MgSiCSe (R3m, #160); PBEsol (remark: doubtful: the gap is so narrow that the bands may be inverted); mean electron mass 0.12 electron masses
layered perovskite Sr2MoO4 (I4/mmm); LAK; volume 14.5 Å³ per atom
AlCo2Nb (P4/mmm, #123); PBEsol (remark: without LO-TO splitting); top optical phonon 331 cm⁻¹
Fe2BiTiO6 (R3, #146); PBE+U; net moment 0.10 μB per atom
L12 Au3Li; MACE-MPA-0 (machine-learned potential); volume 16.9 Å³ per atom [experiment: volume = 15.68 Å³/atom (diffraction)]
Al5V (R-3c, #167); PW91 (remark: doubtful: the average over energy may be far from the value at the Fermi level itself, and can even change the other way); density of states within about 0.4 eV of the Fermi level 0.388 states/eV per atom
Ni2Fe (I4/mmm, #139); PBEsol; calculated band gap 0.00 eV
alpha-PbO2-type germanium(IV) oxide (Pbcn, #60); PBE+D3(BJ); calculated smallest direct gap 1.526 eV [experiment: GeO2 (rutile, P42/mnm): band gap = 4.68 eV]
Sn2NiCu2Ag3 (Pmm2, #25); r²SCAN+rVV10; density of states within about 0.2 eV of the Fermi level 0.337 states/eV per atom
Na6Cl5Br (Cmmm, #65), (010) plane strained biaxially by -1.5%, remaining dimensions unchanged; rev-vdW-DF2; calculated smallest direct gap 4.847 eV
NaMnO2 (P-1), -2.4% biaxial strain in the (001) plane; PBEsol; net moment 0.00 μB per atom
Pb2LaNbO6 (Fm-3m); PBEsol; lowest optical phonon at the zone centre (negative if imaginary) -219.9 cm⁻¹
CsCl-type PdMg (Pm-3m); PBEsol; density of states within about 0.2 eV of the Fermi level 0.427 states/eV per atom; mean Fermi velocity 6.138 10⁵ m/s
TaVC2 (P-6m2, #187); SevenNet-l3i5 (machine-learned potential) (remark: without LO-TO splitting); top optical phonon 658 cm⁻¹
ordered Ga0.5Al0.5As (Cm, #8); GFN1-xTB (tight binding); volume 22.8 Å³ per atom
ordered Ge0.25Si0.75 (P3m1, #156), (0001) plane strained biaxially by +2.4%, remaining dimensions unchanged; PBEsol (remark: doubtful: the gap is so narrow that the bands may be inverted); mean electron mass 0.12 electron masses